Calculated properties

[HSE06@PBE] indium aluminum gallium phosphide In8AlGa3P12 (#1): calculated bandgap = 1.68 eV
[PBE+D3(BJ)] ordered Hf0.5Zr0.5S1.25Se0.75 (#8), freestanding sheet, 2L: calculated bandgap = 0.56 eV
[PW91] W-Mo compound WMo2, (001)-oriented film, approximately 13 Å thick, {110} in cubic notation, with ruthenium replacing the outermost molybdenum: calculated bandgap = 0.00 eV
[PBE0@PBE] zirconium tin sulfide ZrSn3S8 (#12), freestanding sheet, 1L: calculated bandgap = 2.50 eV
[DFT (LDA)] TiZr2SiO8 (#119): calculated bandgap = 3.45 eV
[r²SCAN+rVV10] Mg-Zr compound MgZr (#166): calculated bandgap = 0.00 eV
[HSE06@PBE] orthorhombic barium iodide(001) surface, 21.7 Å thick: calculated bandgap = 4.44 eV
[TPSS] zirconium titanium carbide Zr2TiC3 (#71): calculated bandgap = 0.00 eV
[PBEsol+D3(BJ)] 3R-gallium selenide, freestanding sheet, 3L: calculated bandgap = 1.29 eV [experiment: GaSe (R3m): band gap 3.0 eV (film, doped, 2 layers, 77 K, Scanning tunnelling spectroscopy)]
[HSE03] baddeleyite-type hafnium oxide(010) surface, 10.4 Å thick: calculated bandgap = 2.73 eV [experiment: bulk HfO2 (monoclinic, P21/c): band gap 6.0 eV (approximate)]
[DFT-HSE06] ordered Al0.25Sc0.5In0.25N (#10): calculated bandgap = 2.58 eV
[DFT-r2SCAN] Au-Pd-Sn compound AuPdSn2, (11-20)-oriented film, thickness t ≈ 8 Å: calculated bandgap = 0.00 eV